Calculated properties

Task: estimate the vdW-DF-cx result for tetragonal titanium beryllide.
Answer: bulk modulus B0 122 GPa
Experimentally, it has a bulk modulus of 123 GPa.

Q: What does BLYP give for Na6Si3OS8 (P2_1/c)?
A: The enthalpy of formation is -1.27 eV atom⁻¹.

Q: What does RPBE give for beta-nickel monoaluminide?
A: The elastic stiffness constant C33 is 196 GPa, the elastic stiffness constant C44 is 112 GPa and the elastic stiffness constant C66 is 112 GPa.
Experiment gives it a C44 of 112.1 GPa (B2).

Q: What does RPBE give for Fe2P-type Pt2Ge?
A: The unit-cell parameter a is 6.849 Å and the lattice parameter c is 3.580 Å.
In experiments on it, a = 6.67, c = 3.52 Å (C22).

Q: What does r2SCAN+D3 give for IrSe2 (Pnma)?
A: The theoretical lowest direct bandgap is 0.65 eV.

Task: estimate the r2SCAN+rVV10's gap plus its shift to 300 K, by r2SCAN's harmonic phonons, and in part a learned potential's expansion of a structure that it relaxed and DFT didn't result for B1 strontium sulfide (based on the r²SCAN-rVV10 crystal structure).
Answer: theoretical band gap 2.66 eV
Measurements on it find a band gap of 4.1 eV.

Q: What does LDA give for CeNi2Al3 (P6/mmm)?
A: The unit-cell parameter a is 5.187 Å and the lattice parameter c is 3.954 Å.
In the lab, it shows a = 5.329, c = 4.052 Å (polycrystal, powder X-ray diffraction).

Q: What does PBEsol give for zinc-blende indium phosphide?
A: The volume per atom is 25.4 Å³/atom.
When it is measured, the volume is 25.41 Å³/atom (diffraction).

Q: What does PBEsol give for CdCl2-type nickel iodide?
A: The enthalpy of formation is -0.11 eV atom⁻¹.
As measured, it has a formation enthalpy of -22.4 kcal/mol (298 K).

Q: What does PBEsol give for paraelectric antimony sulfoiodide (based on the r²SCAN-rVV10 crystal structure) (remark: on the structure from r²SCAN+rVV10, of the electrons alone, at long wavelengths)?
A: The refractive index is 3.21 and the birefringence Δn is 1.01.
As measured, SbSI (phase not stated) has a refractive index of 3.2 (single crystal, middle principal value, typical value).

Q: What does revTPSS give for sphalerite zinc telluride?
A: The bulk modulus B0 is 47 GPa.
Experiment gives ZnTe (F-43m) a bulk modulus of 52.8 GPa (zincblende, low-temperature limit).

Task: estimate the r2SCAN result for CdSb-type zinc monoantimonide.
Answer: energy of cohesion 2.08 eV atom⁻¹

Task: estimate the HSEsol result for Ba3MgSb2O9 (P6_3/mmc).
Answer: volume per atom 13.9 Å³/atom
In the lab, it shows a volume of 14.21 Å³/atom (diffraction).

Task: estimate the vdW-DF2 result for beta-UO3 (P21).
Answer: theoretical band gap 1.37 eV
When UO3 (P21) is measured, the band gap is 2.17 eV (experimental value quoted from Idriss).

Task: estimate the PBE result for hexagonal Pd2Ge.
Answer: volume per atom 15.4 Å³/atom

Q: What does SCAN give for monoclinic zinc tungstate?
A: The elastic stiffness constant C33 is 304 GPa, the elastic stiffness constant C44 is 66.8 GPa and the elastic stiffness constant C66 is 22.5 GPa.